Within MACE-MPA-0 (machine-learned potential), HfTiAg (P4/nmm, tetragonal) is found to have a polycrystalline shear modulus in the Voigt-Reuss-Hill approximation of 48.82 GPa, an E_Hill of 129.3 GPa, a total energy with respect to the I4mm structure of 59.58 meV/atom, a ν (Hill average) of 0.324, a longitudinal acoustic velocity (polycrystalline average) of 4.362 km/s and a transverse sound velocity v_t of the polycrystalline aggregate of 2.225 km/s. Within LDA, Mn4CuAl5 (P4/mmm, tetragonal) (remark: doubtful: it includes the strain energy of another functional's geometry) is found to have a formation energy from the elements of -0.2 eV/atom. SrSi4O9 (C2, monoclinic) was studied in PBEsol (remark: doubtful), where its hole effective mass (harmonic mean over directions) equals 2.200 m₀. Within WC, AuAg6 (R-3m, rhombohedral) (under 7.5 GPa) is found to have a N(E) within ~0.2 eV of E_F of 0.271 states/eV per atom. Mn2Co3Si (P63/mmc, hexagonal) was studied in r2SCAN, where its magnetic moment per atom equals 2.1 Bohr magnetons per atom. As measured, Ga2Te5 (I4/m) has a smallest direct gap of 1.36 eV (film, optical absorption corrected for scattering). Ga2Te5 (I4/m, tetragonal) ([001]–[100] shear strain: +3.38%) was studied in RS-DDH, where its calculated direct gap E_g,dir equals 1.530 eV. BiAsSe3 (P21/m, monoclinic) was studied in PBE0, where its calculated direct gap E_g,dir equals 1.699 eV. T′-type La3Ni2O6 was studied in vdW-DF3-opt2, where its N(E) within ~0.4 eV of E_F equals 0.422 states/eV per atom. TaNbN2 (P-3m1) (+1.5% biaxial strain in the (11-20) plane, other dimensions held) was studied in r2SCAN, where its N(E) within ~0.2 eV of E_F equals 0.252 states/eV per atom, its strain energy equals 11.49 meV/atom and its mean in-plane normal stress in the tension-positive convention equals 11.37 GPa. Experimentally, unstrained Fe3C (Pnma) has a band gap of 0 eV (a metal, no gap). Within SCAN, Fe3C (P6322) (-2.25% biaxial strain in the (0001) plane) is found to have a calculated bandgap energy of 0.0 eV. TaSn3S8 (P-3m1, trigonal) was studied in HSE06+D3(BJ), where its calculated bandgap energy equals 0.0 eV. CN2OS2 (P212121, orthorhombic) was studied in r2SCAN+D3(BJ), where its onset of the high-absorption region (α ≥ 10/μm) equals 2.725 eV, its reflectance R at λ = 589 nm equals 15.65 %, its index of refraction n for 589 nm light equals 2.309, its imaginary refractive index (589 nm) equals 0.000, its index of refraction n for 193 nm light equals 1.462 and its imaginary refractive index (193 nm) equals 0.993. LaY4ScO9 (Cm, monoclinic) was studied in r2SCAN (remark: doubtful), where its hole effective mass (harmonic mean over directions) equals 3.947 m₀. Within PBEsol, HfMn2As2 (I4/mmm, tetragonal) is found to have a bulk modulus of 183 GPa. Within LDA, IrOBr (Pmmn, orthorhombic) is found to have a calculated bandgap energy of 0.0 eV. K2NiPbO4 (P2/m, monoclinic) (AFM, alternating (010) planes) was studied in PBEsol, where its largest single-site spin moment (m_max) equals 1.532 μB and its energy with respect to the ferromagnetically initialized state equals -7.71 meV per Ni atom.